{"formula": "CrN", "sg": "I4/mmm", "xc": "r2SCAN", "volume [Å³ per atom]": 13.0, "expt.": "CrN (Fm-3m): volume 8.92 Å³/atom (diffraction)"}
{"formula": "Rb2ZrSe3", "sg": "Cmcm", "xc": "PBE", "volume [Å³ per atom]": 35.9}
{"formula": "Na3NbO4", "sg": "Fmm2", "xc": "r2SCAN", "volume [Å³ per atom]": 13.0, "expt.": "Na3NbO4 (C2/m): volume 12.16 Å³/atom (20 K, diffraction)"}
{"formula": "alpha-LiBO2", "xc": "r2SCAN+rVV10", "volume [Å³ per atom]": 8.9, "expt.": "volume 9.26 Å³/atom (diffraction)"}
{"formula": "LuMgBC2", "sg": "R3m", "xc": "r2SCAN", "volume [Å³ per atom]": 13.4}
{"formula": "Ca2P3I", "sg": "C2/c", "xc": "r2SCANh", "volume [Å³ per atom]": 29.5}
{"formula": "Sr2Lu2O5", "sg": "Cmcm", "xc": "HSE06", "volume [Å³ per atom]": 14.9}
{"formula": "CeCo2Ge2", "sg": "I4/mmm", "xc": "r2SCAN", "volume [Å³ per atom]": 16.5}
{"formula": "ordered MnCo2Sn0.5Ge0.5", "sg": "R-3m", "xc": "r2SCAN", "volume [Å³ per atom]": 12.3}
{"formula": "LiPt2Cu", "sg": "Cmmm", "xc": "r2SCAN", "volume [Å³ per atom]": 13.3}
{"formula": "ZrAu3", "sg": "Pmmn", "xc": "r2SCAN", "volume [Å³ per atom]": 18.3}
{"formula": "HgPt2Te3", "sg": "P-3m1", "xc": "r2SCAN+rVV10", "volume [Å³ per atom]": 24.6}
{"formula": "NaB3O5", "sg": "P21", "case": "no spin", "xc": "r2SCAN+rVV10", "volume [Å³ per atom]": 9.4, "expt.": "NaB3O5 (P21/c): volume 11.12 Å³/atom (diffraction)"}
{"formula": "Li3Ni3SnGe", "sg": "R3m", "xc": "r2SCAN", "volume [Å³ per atom]": 12.5}
{"formula": "GdCoIr4", "sg": "P63/mmc", "xc": "r2SCAN", "volume [Å³ per atom]": 16.8}
{"formula": "Ag2HgSnSe4", "sg": "Pc", "xc": "r2SCAN+rVV10", "volume [Å³ per atom]": 27.7, "expt.": "Ag2HgSnSe4 (Pmn21): volume 27.13 Å³/atom (diffraction)"}